Se₆Sr₂TiZr in P4/mmm / MACE-MPA-0 (machine-learned potential) / atomic volume 27.3 Å³ per atom
BiSbSe₃ in Cm / PBE+D3(BJ) / atomic volume 26.7 Å³ per atom
wurtzite InN / PBEsol+D3(BJ) / atomic volume 15.5 Å³ per atom; vs observed: volume 15.39 Å³/atom (diffraction)
Cu₅W in P6₃22, at 6 gigapascals / EAM (force field) / atomic volume 11.9 Å³ per atom
HfO₈Ti₃ in Cm, -2.25% (001) biaxial strain / GFN1-xTB (tight binding) / atomic volume 10.9 Å³ per atom
1T-Se₂Sn, +1.5% (0001) biaxial strain / PBE+D3(BJ) / atomic volume 25.9 Å³ per atom; vs observed: unstrained Se2Sn (P-3m1): volume 25.73 Å³/atom (diffraction)
tiemannite (HgSe) / AM05 / atomic volume 29.3 Å³ per atom; vs observed: volume 28.15 Å³/atom (diffraction)
AlGa₃P₄ in P4̄m2 / PET-MAD-S 1.6 (machine-learned potential) / atomic volume 20.3 Å³ per atom
AgAsBa in P6₃/mmc / MACE-MPA-0 (machine-learned potential) / atomic volume 28.3 Å³ per atom; vs observed: volume 27.32 Å³/atom (diffraction)
orthorhombic perovskite NaO₃Ta in Pnma, at 4 gigapascals / DFT (PBEsol) / atomic volume 11.4 Å³ per atom; vs observed: NaO3Ta (Pnma) at ambient pressure: volume 11.74 Å³/atom (diffraction)
NbNi₂Zn in P4/mmm / PET-OMat-S (machine-learned potential) / atomic volume 13.2 Å³ per atom
MnS in R3̄m, +3% (101̄0) biaxial strain / CHGNet 0.3.0 (machine-learned potential) / atomic volume 17.8 Å³ per atom; vs observed: unstrained MnS (F-43m): volume 21.95 Å³/atom (diffraction)
AlAsGaSb in Pmm2 / DFT (PBEsol) / atomic volume 25.8 Å³ per atom
TaWMo2Se8 in Cm / r2SCAN+rVV10 / atomic volume 21.1 Å³ per atom
Al₃Cu₃Ni₂ in P6̄m2 / EAM (force field) / atomic volume 14.4 Å³ per atom
FeMnNiPt in Pmmm, +1.2% (001) biaxial strain / PET-OMat-S (machine-learned potential) / atomic volume 12.0 Å³ per atom
AlInN₃Sc in Imm2 / PET-OMat-S+D3(BJ) (machine-learned potential) / atomic volume 10.8 Å³ per atom
rutile ZnF2 in P42/mnm, -3% uniaxial strain along [001] / PET-OMat-S (machine-learned potential) / atomic volume 12.2 Å³ per atom; vs observed: unstrained ZnF2 (P42/mnm): volume 11.56 Å³/atom (diffraction)
CoF₅Rh in C2/c / PBE+U / atomic volume 13.2 Å³ per atom
ReS₂Se₂Ti in P6̄m2 / PBE+D3(BJ) / atomic volume 19.2 Å³ per atom
GeMgNP in P3m1, -1% uniaxial deformation along [112̄0] / PET-OMAD-S+D3(BJ) (machine-learned potential) / atomic volume 16.1 Å³ per atom
Se₄SnZn₃ in P4/mmm / rev-vdW-DF2 / atomic volume 21.7 Å³ per atom
AlGaO₆Sc₂ in Cm / MACE-MPA-0 (machine-learned potential) / atomic volume 11.3 Å³ per atom
NbWO5 in I4mm, at 20 GPa / DFT (PBE) / atomic volume 13.8 Å³ per atom
SSeSn₂ in R3̄m / DFT (PBEsol) / atomic volume 24.9 Å³ per atom
Ba₃Pb₂S₂Sr₃ in P4̄m2 / DFT (PBE) / atomic volume 40.9 Å³ per atom
LaH2F in P6/mmm / WC / atomic volume 17.1 Å³ per atom
GaNiTi in P6̄2m / DFT (r2SCAN) / atomic volume 13.6 Å³ per atom; vs observed: volume 14.08 Å³/atom (diffraction)
Ge₂N₂O in Imm2 / PET-MAD-S 1.6 (machine-learned potential) / atomic volume 13.8 Å³ per atom; vs observed: Ge2N2O (Cmc21): volume 13.68 Å³/atom (diffraction)
SrZrPd4Si4 in P4mm / SevenNet-l3i5 (machine-learned potential) / atomic volume 17.6 Å³ per atom
CoS2 in Pa-3 / DFT (PBEsol) / atomic volume 13.1 Å³ per atom; vs observed: volume 14.16 Å³/atom (295 K, diffraction)
C40 CrSi₂ / DFT (PBEsol) / atomic volume 11.7 Å³ per atom; vs observed: volume 12.02 Å³/atom (diffraction)